Calculated properties

| formula | symmetry | method | remark | result | expt. |
|---|---|---|---|---|---|
| BaEr2CuO5 | Pnma | r²SCAN+U | - | lattice constant a 12.066 Å; lattice constant b 5.619 Å; lattice constant c 7.076 Å | a = 12.12, b = 5.613, c = 7.093 Å (diffraction, on the paper's own axes) |
| yellow-phase CsPbI3 | - | r²SCAN+rVV10 | - | lattice constant a 10.448 Å; lattice constant b 4.789 Å; lattice constant c 17.746 Å | a = 10.434, b = 4.79, c = 17.761 Å (293 K, diffraction, on the paper's own axes) |
| copper metaborate CuB2O4 | - | PBEsol | - | formation energy -1.96 eV per atom | - |
| beta-GaS | P63/mmc | PET-OMATPES (a learned potential that was trained on r²SCAN), at its own relaxed structure and not DFT's | - | formation energy -0.76 eV per atom | formation enthalpy -209.2 kJ/mol, or -1.084 eV/atom (hexagonal, 298 K) |
| Yb | Fm-3m, cubic | LDA | - | volume 29.7 Å³ per atom | Yb (P63/mmc): volume 41.63 Å³/atom (diffraction) |
| B1 LaSb | - | r2SCAN | - | formation energy -1.53 eV per atom | formation enthalpy -70.8 kcal/mol (NaCl type) |
| Li2B4O7 | I4_1cd, tetragonal | r²SCANh | - | lattice constant a 9.424 Å; lattice constant c 10.448 Å | a = 9.479 Å |
| KSbSe2 | P-1, triclinic | r2SCAN | - | volume 31.5 Å³ per atom | volume 30.48 Å³/atom (diffraction) |
| FeBr2 | P-3m1, trigonal | r²SCAN+D3 | D3 may have made this false | calculated least direct gap 0.80 eV | - |
| ZnAl2O4 spinel | Fd-3m | LAK | - | lattice constant a 8.125 Å | a = 8.085 Å (gahnite, spinel, 299 K, X-ray diffraction) |
| YMnO3 | P63cm | vdW-DF2 | - | spin moment of Mn 3.08 μB | ordered moment 3.09 μB (hexagonal ferroelectric, for Mn, 1.5 K, neutron powder diffraction) |
| D03 Fe3Al | - | RPBE | - | lattice constant a 5.803 Å | a = 5.792 Å (BiF3 type (D03)) |
| dolomite CaMg(CO3)2 | - | r2SCAN | - | isotropic shear modulus 48.7 GPa; isotropic Young's modulus 126 GPa; isotropic Poisson's ratio 0.292; elastic constant C11 217 GPa; elastic constant C12 72.7 GPa; elastic constant C13 63.5 GPa | shear modulus 45 GPa (dolomite, isotropic polycrystalline average), Young's modulus 116.6 GPa (dolomite), Poisson's ratio 0.3 (dolomite), C11 205 GPa (dolomite, 298 K), C12 71 GPa (dolomite, 298 K), C13 57.4 GPa (ultrasonic) |
| bcc K | - | PBE | - | volume 73.7 Å³ per atom | volume 71.77 Å³/atom (66 K, diffraction) |
| fluorite-type PrH2 | - | RPBE | - | volume 14.7 Å³ per atom | volume 13.99 Å³/atom (diffraction) |
| argutite (GeO2) | - | BEEF-vdW | - | bulk modulus 197 GPa | bulk modulus 259 GPa (single crystal, ultrasonics) |